Task: estimate the r2SCAN meta-GGA result for the neutral Ga vacancy (V_Ga) in orthorhombic strontium selenogallate (SrGa2Se4) [Cccm, No. 66] (Ga-rich limit).
Answer: formation enthalpy 4.32 eV

Q: What does r2SCAN meta-GGA give for tetragonal intermetallic FeCo5Ga4 [P4/mmm, No. 123]?
A: The G-modulus is 96 GPa and the E-modulus is 247 GPa.

Task: estimate the HSE06, as a correction to r2SCAN+rVV10 result for the (001) surface of CuIn2PSe2 [I-4m2].
Answer: IP (HSE06, most stable facet) 5.41 eV and EA (HSE06) 4.45 eV

Q: What does r2SCAN+rVV10 give for Fe3GeTe2 [P63/mmc]?
A: The E_form is -0.07 eV/atom.

Q: What does r2SCAN meta-GGA give for GaF3 [C2/m]?
A: The average volume per atom is 13.0 Å^3/atom.
When GaF3 (R-3c) is measured, the volume is 11.77 Å³/atom (293 K, diffraction).

Q: What does r2SCAN+rVV10 give for Y2GaSn [P21/m]?
A: The bulk modulus B0 is 74 GPa.

Task: estimate the r2SCAN meta-GGA result for hexagonal intermetallic Hf5GaSn3 [P63/mcm, No. 193].
Answer: average volume per atom 20.6 Å^3/atom

Task: estimate the r2SCAN meta-GGA result for the (26-1) surface of Ta2Ni7 [C2/m] (no spin).
Answer: surface energy 2.70 J m⁻²

Task: estimate the r2SCAN meta-GGA result for the neutral Zn vacancy (V_Zn) in monoclinic zinc aluminum sulfide Zn2Al2S5 [P21, No. 4].
Answer: total magnetic moment change ΔM upon vacancy formation 0.00 Bohr magnetons

Q: What does HSE06 hybrid DFT give for calcite-type InBO3 [R-3c]?
A: The computed energy gap is 4.71 eV.
Experiment gives it a band gap of 5.4 eV (powder).

Q: What does r2SCAN+rVV10 give for NaSbTe2 [R-3m]?
A: The calculated density is 5.36 g cm⁻³, the energy relative to competing phases is -30 meV/atom and the cohesive energy is 2.77 eV/atom.
In experiments on NaSbTe2 (cubic, Fm-3m), the density is 5.24 g/cm³ (X-ray density, metastable, quenched).

Task: estimate the r2SCAN meta-GGA result for cubic iron chromium germanide Fe2CrGe [Fm-3m, No. 225].
Answer: E_form 0.12 eV/atom

Task: estimate the the study of doping limits (r2SCAN, against HSE06's band edges) result for monoclinic Cu2B2SeS3 [C2, No. 5].
Answer: n-type doping limit below the CBM 1.68 eV, EF − EV at the p-type doping limit -0.70 eV and higher of the two doping limits, each measured into the gap from its band edge 1.68 eV

Task: estimate the r2SCAN meta-GGA result for a neutral O vacancy in Bi4MnFe3O12 [P1] (O-rich).
Answer: formation enthalpy 3.27 eV

Q: What does r2SCAN meta-GGA give for the neutral N vacancy (V_N) in tetragonal magnesium tantalum nitride MgTaN2 [I41/amd, No. 141] (N-rich limit)?
A: The formation enthalpy is 3.71 eV.

Q: What does r2SCAN meta-GGA give for antiperovskite PbYb3O?
A: The average volume per atom is 22.0 Å^3/atom.
When it is measured, the volume is 22.94 Å³/atom (diffraction).

Task: estimate the r2SCAN meta-GGA result for monoclinic VS4I [C2/c, No. 15].
Answer: maximum local magnetic moment 0.71 Bohr magnetons, spontaneous magnetization 0.00 T, absolute DOS spin polarization at EF 0.00 % and energy of the lowest non-ferromagnetic order relative to the ferromagnetic state -28 meV per magnetic atom

Q: What does r2SCAN+U give for orthorhombic indium molybdenum oxide InMoO4 [Cmmm, No. 65] (remark: the magnetic order is undecided)?
A: The total magnetic moment per atom is 0.17 μB per atom.

Q: What does r2SCAN+U give for trigonal chromium uranium oxide Cr2UO6 [P-31m, No. 162]?
A: The bulk modulus B0 is 218 GPa.

Q: What does r2SCAN meta-GGA give for the (010) facet of orthorhombic intermetallic V2Mn3Ga [Cmmm, No. 65] (remark: on the VMn side of (010), next to Mn and V)?
A: The r2SCAN dissociative adsorption energy of H2O (adjacent fragments) is -2.41 eV.

Task: estimate the HSE06 hybrid DFT result for orthorhombic Zn4CdTe4Se [Imm2, No. 44].
Answer: computed minimum direct energy gap 2.03 eV and computed band gap with SOC 1.77 eV

Q: What does r2SCAN meta-GGA give for the (041) surface of LaGe [Cmcm]?
A: The WF is 2.07 eV.

Task: estimate the HSE06, as a correction to r2SCAN+rVV10 result for the (130) facet of orthorhombic copper scandium tin sulfide CuScSnS3 [Cmc21, No. 36] (remark: about 0.4 eV less on a face of like energy).
Answer: IP (HSE06, most stable facet) 4.80 eV and EA (HSE06) 3.15 eV

Q: What does r2SCAN meta-GGA give for triclinic Cu3Ag3P2S8 [P1, No. 1]?
A: The calculated density is 4.50 g cm⁻³, the energy relative to competing phases is 6 meV/atom and the cohesive energy is 3.48 eV/atom.

Q: What does r2SCAN+rVV10 give for trigonal Bi4GeSe4 [P-3m1, No. 164]?
A: The G-modulus is 20 GPa and the E-modulus is 52 GPa.

Task: estimate the r2SCAN meta-GGA result for orthorhombic ordered Ta1.5Nb0.5Ru [Cmmm, No. 65].
Answer: G-modulus 109 GPa and E-modulus 285 GPa

Q: What does r2SCAN meta-GGA give for monoclinic sodium technetium nitride Na3TcN3 [P21/c, No. 14]?
A: The average volume per atom is 14.8 Å^3/atom.

Task: estimate the derived from HSE06, and from the study of doping limits (r2SCAN, against HSE06's band edges) result for wurtzite-derived cadmium germanium nitride.
Answer: energy span from the hole-doping limit to the electron-doping limit 1.95 eV

Q: What does r2SCAN meta-GGA give for orthorhombic Tb5As4Te [Immm, No. 71]?
A: The bulk modulus B0 is 80 GPa.

Task: estimate the r2SCAN+rVV10 result for the (001) surface of MgCdSn2P4 [I-4].
Answer: surface energy 0.93 J m⁻²

Task: estimate the r2SCAN meta-GGA result for Mg at an interstitial site (Mg_i) in L12 hafnium trialuminide [Pm-3m, No. 221] (remark: sensitive to the k-mesh).
Answer: binding energy (BE) of one additional Mg atom -3.66 eV and intercalation voltage for one added Mg atom -1.83 V

Q: What does r2SCAN meta-GGA give for cubic copper molybdenum oxide Cu6MoO8 [Pm-3, No. 200] (remark: the magnetic order is undecided)?
A: The maximum local magnetic moment is 1.22 Bohr magnetons and the spontaneous magnetization is 0.00 T.